First-principles data

We ran HSE on fluorite cerium dioxide ((111) biaxial strain, ε = +0.5%) (remark: without LO-TO splitting) and found that its maximum zone-center phonon frequency (no LO-TO splitting) is 449 cm⁻¹. When unstrained CeO2 (fluorite, Fm-3m) is measured, the highest zone-centre phonon is 465 cm⁻¹.

When La2NiZn intermetallic (Amm2) (under 4.5 GPa pressure) is calculated with GGA-PBEsol (remark: without LO-TO splitting), the maximum zone-center phonon frequency (no LO-TO splitting) is 207 cm⁻¹.

We ran r²SCAN on the aluminum gallium selenide AlGaSe5 (I-4) (under 0.5 GPa pressure) (remark: without LO-TO splitting) and found that its maximum zone-center phonon frequency (no LO-TO splitting) is 385 cm⁻¹.

We ran LDA on Ag2CdSiSSe3 (Cm) (remark: without LO-TO splitting) and found that its maximum zone-center phonon frequency (no LO-TO splitting) is 472 cm⁻¹.

When the aluminum indium selenide Al3InSe4 (Pm-3m) is calculated with PET-MAD-S 1.6 (machine-learned potential) (remark: without LO-TO splitting), the maximum zone-center phonon frequency (no LO-TO splitting) is 190 cm⁻¹.

When zirconium(IV) chloride (ZrCl4) (I-42m) (under 2 GPa pressure) is calculated with r2SCAN+D3(BJ) (remark: without LO-TO splitting), the maximum zone-center phonon frequency (no LO-TO splitting) is 414 cm⁻¹.

When GdHBr2 (P6_3/mmc) is calculated with HSE06+D3(BJ) (remark: without LO-TO splitting), the maximum zone-center phonon frequency (no LO-TO splitting) is 1164 cm⁻¹.

When Al2B3As3Sb2 (Imm2) (under 16 GPa pressure) is calculated with PET-MAD-S 1.6 (machine-learned potential) (remark: without LO-TO splitting), the maximum zone-center phonon frequency (no LO-TO splitting) is 707 cm⁻¹.

We ran SevenNet-l3i5 (machine-learned potential) on cesium hexabromotungstate(V) (CsWBr6) (R-3m) (remark: without LO-TO splitting) and found that its maximum zone-center phonon frequency (no LO-TO splitting) is 211 cm⁻¹.

We ran rVV10 on Lu3H3I2ClBr3 (Cm) (remark: without LO-TO splitting) and found that its maximum zone-center phonon frequency (no LO-TO splitting) is 1122 cm⁻¹.

We ran PET-OMat-S+D3(BJ) (machine-learned potential) on Cd4Hg2STe5 (P3m1) (remark: without LO-TO splitting) and found that its maximum zone-center phonon frequency (no LO-TO splitting) is 260 cm⁻¹.

We ran r2SCAN+D3(BJ)-ATM on LuHfSbO6 (P312) (remark: without LO-TO splitting) and found that its maximum zone-center phonon frequency (no LO-TO splitting) is 682 cm⁻¹.

When the niobium tungsten ruthenium carbide NbWRuC3 (Amm2) is calculated with PET-MAD-S 1.6 (machine-learned potential) (remark: without LO-TO splitting), the maximum zone-center phonon frequency (no LO-TO splitting) is 594 cm⁻¹.

We ran rigid-ion Morse (force field) on the magnesium titanium oxide Mg6TiO8 (Fm-3m) (remark: without LO-TO splitting) and found that its maximum zone-center phonon frequency (no LO-TO splitting) is 781 cm⁻¹.

When CsNaLiP (R3m) is calculated with GGA-PBEsol (remark: without LO-TO splitting), the maximum zone-center phonon frequency (no LO-TO splitting) is 330 cm⁻¹.

When the barium hafnium tin oxide Ba3Hf2SnO9 (P-3m1) is calculated with PET-OMAD-S (machine-learned potential) (remark: without LO-TO splitting), the maximum zone-center phonon frequency (no LO-TO splitting) is 774 cm⁻¹.